First-principles data

orthorhombic Ag2FBr [Amm2], at 8 GPa by PET-MAD-S 1.6 (machine-learned potential) => average volume per atom 16.7 Å3/atom
wurtzite gallium mononitride by DFT (PBEsol) => average volume per atom 11.4 Å3/atom; vs experimental value: volume 11.52 Å³/atom (diffraction)